Calculations on CaY2Rh9 (C2/m) with r2SCAN yield a lattice constant a of 9.079 Å, a lattice constant b of 5.242 Å and a lattice constant c of 9.164 Å.

With r2SCAN, we obtain for a tungsten-for-tantalum substitution in cubic Mg4AlTaO8 (F-43m) (1 out of 4) a lattice constant a of 8.359 Å, a mean distance from the doped site to its 4 nearest neighbours of 1.857 Å and a change in volume per atom of -0.083 %.

In the lab, Tl2GeSe3 (P-1) shows a = 6.925, b = 6.934, c = 8.771 Å (X-ray diffraction, on the paper's own axes). Calculations on triclinic Tl2GeSe3 (P-1) with r2SCAN yield a lattice constant a of 7.005 Å, a lattice constant b of 7.076 Å and a lattice constant c of 8.824 Å.

With r2SCAN, we obtain for a gold-for-palladium substitution (next to 4 Ag and 8 Pd) in tetragonal HfPd6Ag (P4/mmm) (1 out of 24) a lattice constant a of 3.977 Å, a lattice constant c of 7.970 Å, a mean distance from the doped site to its 12 nearest neighbours of 2.848 Å and a change in volume per atom of 0.499 %.

With HSE06+D3, we obtain for monoclinic ordered In0.25Ga0.75Se0.75S0.25 (Pm) a lattice constant a of 6.557 Å, a lattice constant b of 3.781 Å, a lattice constant c of 16.46 Å, a density of 4.825 g/cm³, a mean distance to the nearest neighbour of 2.432 Å and a β of the conventional cell of 90.12 °.

Experiment gives NdB3O6 (C2/c) a = 9.832, b = 8.093, c = 6.377 Å (single crystal, single-crystal X-ray diffraction, on the paper's own axes). With PBEsol, we obtain for α-NdB3O6 a lattice constant a of 9.738 Å, a lattice constant b of 8.033 Å, a lattice constant c of 6.334 Å, a density of 4.530 g/cm³, a mean distance to the nearest neighbour of 1.474 Å and a β of the conventional cell of 126.2 °.

With r2SCAN, we obtain for Sr3SiCl2 (C2/m) a lattice constant a of 7.666 Å, a lattice constant b of 13.39 Å and a lattice constant c of 4.562 Å.

Calculations on W substituting for Mo in Mo3Sb7 (Im-3m) (16.7% W) with r2SCAN yield a lattice constant a of 9.628 Å, a mean distance from the doped site to its 9 nearest neighbours of 2.857 Å and a change in volume per atom of 0.219 %.